formula; space group; system; theory; remark; result; observed
Cu2 O8 Ta1 V3; R-3m; -; PBE+U; -; "lattice parameter a 6.095 Å; cell parameter along the c axis 15.15 Å"; -
SiS2-type beryllium dichloride; -; -; rev-vdW-DF2; -; compression modulus 13 GPa; -
F2 Te1 V1; P4/mmm; -; r2SCAN+rVV10; not the ground state; total magnetic moment per atom 0.51 μB per atom; -
aluminium antimonide (AlSb); I-4m2; -; DFT (r2SCAN); -; "theoretical density 5.309 g/cc; average distance from each atom to its closest neighbor 2.826 Å; lattice parameter a 5.426 Å; cell parameter along the c axis 3.160 Å; shortest Al nearest-neighbor distance 2.826 Å"; AlSb (cubic, F-43m): density 4.26 g/cm³ (298 K)
SrAgSeCl; P4/nmm; -; DFT (PBE); -; E_form -1.42 eV/atom; -
dilithium sulfide (Li2S); Fm-3m; -; PBEsol+D3(BJ); without LO-TO splitting; ω_max(Γ) 433 cm^-1; highest zone-centre phonon 373 cm⁻¹ (powder, Raman spectroscopy)
hcp yttrium; P63/mmc; -; DFT-LDA; -; volume per atom 29.9 Å3/atom; volume 33.18 Å³/atom (diffraction)
paraelectric LiNbO3; R-3c; -; DFT (PBEsol); -; volume per atom 10.6 Å3/atom; volume 10.29 Å³/atom (diffraction)
ordered Sn0.25Si0.75O2; Pmm2; -; DFT (PBE); -; "direction-averaged hole mass mh (harmonic mean) 1.391 m_e; polycrystalline shear modulus in the Voigt-Reuss-Hill approximation 142.2 GPa; VRH Young's modulus 354.1 GPa; highest zone-center phonon frequency of the computed cell 942.2 cm^-1; energy difference ΔE with respect to the Immm ordered configuration 19.07 meV/atom"; -
FePb3S4; Cmmm; -; DFT (PBEsol); -; total magnetic moment per atom 0.50 μB per atom; -
Al1 Ga2 In3 N6; Cm; +1% uniaxial deformation along [001]; GFN1-xTB (tight binding); -; "E(ε) − E(0) 0.392 meV/atom; σ_uniaxial (tensile > 0) 0.864 GPa"; -
F6 Fe1 Na1 V1; P321; -; DFT (r2SCAN); -; total magnetic moment per atom 0.68 μB per atom; -
Ge2 Hf1 O6 Zr1; P4/mmm; -; DFT (PBEsol); -; E_form -2.12 eV/atom; -
Ga1 Li2 Pt1; F-43m; -; DFT (r2SCAN); -; E_form -0.69 eV/atom; -
ordered HgSe0.5S0.5; P-4m2; under biaxial strain of -1.2% in the (100) plane; SevenNet-l3i5 (machine-learned potential); without LO-TO splitting; ω_max(Γ) 216 cm^-1; -
Mo1 Ni1; R-3m; -; MACE-MPA-0 (machine-learned potential); doubtful: the cell is unstable against strain in DFT; "elastic constant C44 58.57 GPa; VRH Poisson's ratio 0.418; polycrystalline longitudinal elastic wave velocity vl 5.196 km/s; transverse wave speed cT in a polycrystalline solid 1.950 km/s; θD^el 277.3 K"; -
C1 Ir4; Pm-3m; -; DFT (PBE); -; electronic density of states at the Fermi level N(EF) 1.244 states/eV per atom; -
F8 Sn1 Ti1; -; freestanding sheet, strained -1% along both in-plane axes; HSEsol; -; calculated Eg 6.05 eV; -
K1 Rb1 S3; Cmc21; +3% uniaxial deformation along [001]; DFT (PBEsol); -; "E(ε) − E(0) 1.049 meV/atom; σ_uniaxial (tensile > 0) 0.431 GPa"; -
Ti4Co5Ni; P4/mmm; +0.8% uniaxial strain along [100]; DFT (PBE); -; σ_uniaxial (tensile > 0) 1.014 GPa; -
gallium sesquioxide (Ga2O3); Pbcn; -; HSE06@PBE; -; calculated minimum vertical band gap 3.856 eV; Ga2O3 (β, monoclinic, C2/m): smallest direct gap 4.76 eV
Al2 As3 Ga1; I-4m2; -; PBEsol+D3; -; volume per atom 22.9 Å3/atom; -
In1 Mn3 Sb1 Ti3; Amm2; under biaxial strain of +1.6% in the (001) plane; optB88-vdW; doubtful; total magnetic moment per atom 0.54 μB per atom; -
Ba2 O6 Ti1 Zr1; Pmm2; external pressure of 2 GPa; DFT (PBEsol); doubtful; conduction-band effective mass 0.88 m_e; -
Ga1 O6 Pb2 Sb1; P4/mmm; -; DFT (PBEsol); -; volume per atom 12.5 Å3/atom; -
ordered Cd0.5Mg0.5Cl2; -; freestanding sheet, strained +3.2% along both in-plane axes; DFT (PBE); -; "E(ε) − E(0) 8.941 meV/atom; average in-plane stress (tensile positive) 1.230 N/m"; -
BCT-zinc monoxide; -; under biaxial strain of +0.5% in the (001) plane; DFT (PBE); without LO-TO splitting; ω_max(Γ) 549 cm^-1; unstrained ZnO (P63mc): highest zone-centre phonon 551.7 cm⁻¹ (single crystal, 10 K, inelastic neutron scattering)
SbGaAs2; R3m; -; MACE-MPA-0 (machine-learned potential); -; lowest zone-centre optic mode frequency (negative when imaginary) 15.56 cm^-1; -
KBiHf2O6; Amm2; at 15 GPa; HSEsol; -; calculated Eg 5.15 eV; -
CdHg2Te3; P3m1; -; DFT (r2SCAN); doubtful: so small a gap may close between the k-points; calculated Eg 0.02 eV; -
copper(II) aluminate spinel; -; in the unit cell of CuGa2O4; MACE-MPA-0 (machine-learned potential); -; "polycrystalline shear modulus in the Voigt-Reuss-Hill approximation 60.48 GPa; VRH Young's modulus 152.7 GPa; elastic constant C11 164.9 GPa; elastic constant C12 78.26 GPa; elastic constant C44 75.61 GPa; VRH Poisson's ratio 0.263"; -
Hf1 O8 Ti1 Zr2; Pmm2; -; DFT-LDA; -; volume per atom 10.4 Å3/atom; -